DFT results

We ran PBEsol+SOC on monoclinic FeAuBi3 intermetallic in P2_1/m and found that its largest spin moment on one atom is 2.222 μB and its largest orbital moment on one atom, in size is 0.228 μB.
We ran PBEsol on monoclinic MnSbO2I in P2_1/m (fixed CdSbO2I cell) and found that its largest spin moment on one atom is 4.274 μB.
When NbFeP in F-43m (on the lattice of NbFeAs) is calculated with DD-RSH-CAM, the largest spin moment on one atom is 0.001 μB.
When monoclinic MnSnS4 (manganese tin sulfide) in P2/m ([010], [001] shear strain component = +3%) is calculated with HSE06, the largest spin moment on one atom is 3.524 μB.
When rhombohedral MgCu2WO6 (magnesium copper tungsten oxide) in R3 is calculated with AM05, the largest spin moment on one atom is 0.000 μB.
We ran vdW-DF-cx on monoclinic Cu2NiSnO4 (copper nickel tin oxide) in P2/m and found that its largest spin moment on one atom is 1.518 μB.
We ran HSE06 on monoclinic Sr2RuHgO6 (strontium ruthenium mercury oxide) in C2/m and found that its largest spin moment on one atom is 1.192 μB.
When wolframite-type NiMoO4 (ε_biax = -3% in the (001) plane) is calculated with PBEsol+SOC (remark: not the ground state), the largest spin moment on one atom is 1.483 μB and the largest orbital moment on one atom, in size is 0.146 μB. When unstrained NiMoO4 (C2/m) is measured, the ordered moment is 1.62 μB (for Ni, 1.5 K, neutron powder diffraction).
When rhombohedral GdGa3O6 (gadolinium gallium oxide) in R3 (+1.2% [0001] uniaxial strain) is calculated with MGGAC, the largest spin moment on one atom is 6.794 μB.
We ran r2SCAN+rVV10 on monoclinic CoFI in P2_1/m and found that its largest spin moment on one atom is 2.552 μB.
We ran revTPSS on monoclinic VSeBr in P2_1/m and found that its largest spin moment on one atom is 1.933 μB.
We ran MGGAC on stannite Cu2CoSnS4 (remark: not the ground state) and found that its largest spin moment on one atom is 2.460 μB.
When Li3GdAs2 in P-3m1 is calculated with PBEsol+U, the largest spin moment on one atom is 6.894 μB.
When tetragonal GdNbO4 (gadolinium niobium oxide) in I4_1/amd (fixed GdVO4 cell) is calculated with PBEsol, the largest spin moment on one atom is 6.844 μB.
We ran PBEsol on rhombohedral PdNiF6 (palladium nickel fluoride) in R-3 ([0001], [11-20] shear strain component = +0.75%) and found that its largest spin moment on one atom is 1.547 μB, its energy relative to the unstrained cell is 0.121 meV/atom and its shear stress is 0.441 GPa.
We ran HSE06 on rhombohedral KDyTe2 (potassium dysprosium telluride) in R-3m and found that its largest spin moment on one atom is 4.801 μB.
We ran HSE06 on tetragonal Co2CrSe4 (cobalt chromium selenide) in P-42m (remark: doubtful) and found that its largest spin moment on one atom is 2.348 μB.
When tetragonal MnInGaTe4 (manganese indium gallium telluride) in I-4 is calculated with LDA (remark: not the ground state), the largest spin moment on one atom is 3.959 μB.
When hexagonal Gd2O3 in P-3m1 is calculated with HISS, the largest spin moment on one atom is 6.917 μB.
We ran HSEsol on CoPdCu2N in P4/mmm (-4.5% biaxial strain in the (001) plane) and found that its largest spin moment on one atom is 1.906 μB.
We ran PBEsol on BaCoS2O8 in C2/m and found that its largest spin moment on one atom is 2.578 μB.
When orthorhombic MnNiO2 (manganese nickel oxide) in Cmmm (under 12 GPa) is calculated with HSE06, the largest spin moment on one atom is 4.376 μB.
We ran HSE12s on monoclinic MoPbO2 (molybdenum lead oxide) in C2/m and found that its largest spin moment on one atom is 1.921 μB.
When trigonal CaInVF6 (calcium indium vanadium fluoride) in P312 is calculated with HSE06, the largest spin moment on one atom is 1.662 μB.